First-principles data

ordered Ga0.75Al0.25Se (P3m1), substitutional As impurity at the Se site (site 5 of 8), on 1 of 24 sublattice sites; r²SCAN0; calculated width of the largest electronic gap close to E_F: 0.912 eV; calculated energy gap between occupied and unoccupied states: 0.000 eV
Ba8AgAs5 (I-4); LDA; calculated width of the largest electronic gap close to E_F: 0.934 eV; calculated energy gap between occupied and unoccupied states: 0.934 eV
brownmillerite-type dicalcium aluminate, substitutional In impurity at the Al site (4-fold site), on 1 of 8 sublattice sites; r²SCAN; calculated width of the largest electronic gap close to E_F: 3.351 eV; calculated energy gap between occupied and unoccupied states: 3.351 eV
In3Ga2N5 (R3m), S substituting for N (site 3 of 5), 6.67% S; r²SCAN+D4; calculated width of the largest electronic gap close to E_F: 0.234 eV; calculated energy gap between occupied and unoccupied states: 0.000 eV
CsRbZn2P2 (P-3m1), substitutional K impurity at the Cs site, on 1 of 4 sublattice sites; HSE; calculated width of the largest electronic gap close to E_F: 1.112 eV; calculated energy gap between occupied and unoccupied states: 1.112 eV
Na5Co2S4Br (I4mm), neutral Co vacancy, calculated in a cell of 36 atoms; r²SCAN; calculated width of the largest electronic gap close to E_F: 0.358 eV; calculated energy gap between occupied and unoccupied states: 0.236 eV
CrPO5 (Cc), neutral O vacancy (site 2 of 5), calculated in a cell of 28 atoms; HSE (remark: doubtful); calculated width of the largest electronic gap close to E_F: 1.694 eV
GaPSe4 (P-42c), substitutional Si impurity at the Ga site, on 1 of 4 sublattice sites; HSE06+D3(BJ); calculated width of the largest electronic gap close to E_F: 2.058 eV; calculated energy gap between occupied and unoccupied states: 0.000 eV
MgCd5Te6 (P2), substitutional Zn impurity at the Cd site (site 3 of 3), on 1 of 10 sublattice sites; evGW0@r²SCAN; calculated width of the largest electronic gap close to E_F: 1.869 eV; calculated energy gap between occupied and unoccupied states: 1.869 eV
NaGeSbO5 (C2/c), substitutional Sn impurity at the Ge site, on 1 of 6 sublattice sites; r²SCANh; calculated width of the largest electronic gap close to E_F: 3.726 eV; calculated energy gap between occupied and unoccupied states: 3.726 eV
VP2O7 (P21); HSE (remark: doubtful); calculated width of the largest electronic gap close to E_F: 2.789 eV
delafossite copper gallium oxide (R-3m); B3PW91; calculated width of the largest electronic gap close to E_F: 2.737 eV; calculated energy gap between occupied and unoccupied states: 2.737 eV [lab value: band gap 2.55 eV (powder, optical absorption)]
Y4Al4O11 (Pm); r²SCAN; calculated width of the largest electronic gap close to E_F: 2.578 eV; calculated energy gap between occupied and unoccupied states: 2.271 eV
KTlPb2Br6 (R3), Bi substituting for Pb (site 1 of 2), 1 in 6; LDA; calculated width of the largest electronic gap close to E_F: 1.814 eV; calculated energy gap between occupied and unoccupied states: 0.000 eV
BiAsSe3 (R3m), substitutional Ni impurity at the As site, on 1 of 7 sublattice sites; HSE (remark: doubtful: the moment doesn't fit the electron count, so bands are partly filled on this k-mesh); calculated width of the largest electronic gap close to E_F: 1.045 eV; calculated energy gap between occupied and unoccupied states: 0.000 eV; net μ_spin per cell: 2.5 μ_B; largest local spin magnetic moment μ_spin: 1.506 μ_B
Na4MgSi2Se6 (C2); HISS; calculated width of the largest electronic gap close to E_F: 4.156 eV; calculated energy gap between occupied and unoccupied states: 4.156 eV [lab value: band gap 2.85 eV (UV-vis-NIR diffuse reflectance)]
SrYCuS3 (Cmcm); EV93; calculated width of the largest electronic gap close to E_F: 1.545 eV; calculated energy gap between occupied and unoccupied states: 1.545 eV
cubic hafnium(IV) nitride (I-43d), substitutional Ba impurity at the Hf site, on 1 of 12 sublattice sites; DD-RSH-CAM; calculated width of the largest electronic gap close to E_F: 2.332 eV; calculated energy gap between occupied and unoccupied states: 2.332 eV [lab value: undoped Hf3N4 (I-43d): band gap 1.8 eV (at an unstated temperature, by x-ray absorption and emission)]
chalcopyrite copper aluminum diselenide; r²SCAN50; calculated width of the largest electronic gap close to E_F: 5.211 eV; calculated energy gap between occupied and unoccupied states: 5.211 eV [lab value: band gap 2.7 eV]
Co2Mn3O8 (C2/m), neutral Mn vacancy (site 1 of 2), calculated in a cell of 26 atoms; HSE; calculated width of the largest electronic gap close to E_F: 2.212 eV; calculated energy gap between occupied and unoccupied states: 2.212 eV; net μ_spin per cell: 1 μ_B; largest local spin magnetic moment μ_spin: 3.041 μ_B
ordered Mg0.25Zn0.75S (I-42m), substitutional Au impurity at the Mg site, on 1 of 4 sublattice sites; r²SCAN0; calculated width of the largest electronic gap close to E_F: 2.532 eV; calculated energy gap between occupied and unoccupied states: 0.000 eV; largest local spin magnetic moment μ_spin: 0.250 μ_B [lab value: Mg0.25Zn0.75S (alloy, P63mc): band gap 3.95 eV (film, 300 K, optical transmission)]
PbSi2C3 (P3m1); TASK; calculated width of the largest electronic gap close to E_F: 0.495 eV; calculated energy gap between occupied and unoccupied states: 0.495 eV
CdI3 (C2), neutral I vacancy (site 1 of 4), calculated in a cell of 32 atoms; WC (remark: doubtful: a missing or small moment may come from starting with too little spin, or none); calculated width of the largest electronic gap close to E_F: 1.156 eV
stannite Cu2ZnSiTe4 (I-42m), substitutional Sb impurity at the Te site, on 1 of 16 sublattice sites; HSE; calculated width of the largest electronic gap close to E_F: 0.626 eV; calculated energy gap between occupied and unoccupied states: 0.000 eV [lab value: undoped Cu2ZnSiTe4 (stannite, I-42m): band gap 1.47 eV (300 K, direct)]